First-principles data

[HSE] BaAl4O7 (space group C2/c), +1.2% uniaxial strain along [001]: calculated E_g^dir = 5.502 eV, strain energy = 0.948 meV/atom, uniaxial stress (tension positive) = 2.010 GPa
[evGW0@r2SCAN] LiS3Ta (space group Pnma, no. 62), +2% biaxial strain in the (010) plane: calculated E_g^dir = 1.924 eV
[r²SCAN] F3Ge3O4P (space group P1, no. 1): calculated E_g^dir = 4.947 eV
[HSE] Cd2Hg2S2Se3Zn (space group Cm, no. 8), +1% biaxial strain in the (100) plane: calculated E_g^dir = 0.998 eV, strain energy = 1.217 meV/atom, mean biaxial stress (tension positive) = 0.819 GPa
[DD-RSH-CAM] carbon disulphide (CS2) (space group Pa-3, no. 205): calculated E_g^dir = 6.289 eV
[TPSSh] GeAsSe (space group Pnna), +1.5% uniaxial strain along [100]: calculated E_g^dir = 2.298 eV
[LDA] S7SnY4 (space group P-3m1, no. 164), at 0.5 GPa: calculated E_g^dir = 1.377 eV
[LDA] MoSeTe3W (space group P3m1, no. 156): calculated E_g^dir = 0.465 eV
[r²SCAN] BeFeSi (space group I4mm, no. 107): calculated E_g^dir = 1.056 eV
[HSE] CdHg2S5Sn2 (space group R3m, no. 160), on the lattice of Pb2CdSn2S5 (remark: doubtful: the cells may differ in a second way, such as a distortion that only some of them made, so their differences needn't come from the stated change): calculated E_g^dir = 0.694 eV
[r²SCAN] Cd3PbS3Te (space group R3m, no. 160): calculated E_g^dir = 1.316 eV
[AM05] Mg2PbSeTe2 (space group P3m1, no. 156), at 2 GPa: calculated E_g^dir = 1.124 eV
[HSE] barium chromate(VI) (BaCrO4) (space group I41/a, no. 88): calculated E_g^dir = 4.209 eV, harmonic mean of the directional hole effective masses = 2.411 m0 [measured: BaCrO4 (Pnma): band gap = 2.63 eV]
[TPSSh] C42H24N16Te2 (space group P-1) (remark: doubtful: the gap is so narrow that the bands may be crossed or inverted): calculated E_g^dir = 0.143 eV
[HSE06+D3] S3Se3TiZr2 (space group R3, no. 146), -0.5% uniaxial strain along [11-20]: calculated E_g^dir = 1.481 eV, strain energy = 0.268 meV/atom, uniaxial stress (tension positive) = -0.602 GPa
[HSEsol] Ga5InSe3Te3 (space group Cm, no. 8), at 1 GPa: calculated E_g^dir = 1.482 eV
[r2SCAN0] CdIn2SiO6 (space group R3): calculated E_g^dir = 4.079 eV
[optB88-vdW] S7SnZn6 (space group R3m, no. 160): calculated E_g^dir = 0.747 eV
[HSE] AgCs3K2Sb2 (space group R-3m, no. 166), -1.2% biaxial strain in the (10-10) plane: calculated E_g^dir = 1.940 eV, strain energy = 1.296 meV/atom, mean biaxial stress (tension positive) = -0.404 GPa
[HSE] As2Na2OSc2 (space group I4/mmm, no. 139), +3.6% uniaxial strain along [001], other dimensions held (remark: doubtful): calculated E_g^dir = 0.277 eV
[HSE12] lithium aluminum diselenide (LiAlSe2) (space group I-42d, no. 122): calculated E_g^dir = 4.280 eV [measured: LiAlSe2 (Pna21): band gap = 3.6 eV (powder, optical band gap)]
[HSE12] CdZn2STe2 (space group C222), +2% biaxial strain in the (001) plane: calculated E_g^dir = 1.117 eV
[HSE] B8P6SbAs (space group Amm2), -3.6% uniaxial strain along [001], other dimensions held: calculated E_g^dir = 1.459 eV, harmonic mean of the directional hole effective masses = 0.305 m0, strain energy = 17.30 meV/atom, uniaxial stress (tension positive) = -12.37 GPa
[r²SCAN] Ge2S3TeZn2 (space group Cm, no. 8), on the lattice of Ge2Sn2S3Te: calculated E_g^dir = 1.038 eV
[HSE] BaGeHgSr (space group F-43m, no. 216): calculated E_g^dir = 0.637 eV
[GW (G0W0@HSE06)] Al3As4In2P (space group Imm2, no. 44), +3% biaxial strain in the (001) plane: calculated E_g^dir = 1.853 eV
[HSE] HgO5Pb4 (space group I4/m, no. 87): calculated E_g^dir = 1.705 eV, median photon energy of the optical transitions = 4.381 eV
[PBEsol+D3(BJ)] C2H10BN (space group P21/c), at 3 GPa: calculated E_g^dir = 6.337 eV
[DD-RSH-CAM] Ga2O3 (space group Pbca): calculated E_g^dir = 5.912 eV [measured: Ga2O3 (β, C2/m): smallest direct gap = 4.9 eV (ARPES)]
[GAM] strontium metasilicate (SrSiO3) (space group Pm-3m, no. 221): calculated E_g^dir = 3.033 eV
[HSE] Bi2VAsO8 (space group I-4): calculated E_g^dir = 3.659 eV, median photon energy of the optical transitions = 7.612 eV
[rVV10] BrCN (space group R3m, no. 160): calculated E_g^dir = 4.956 eV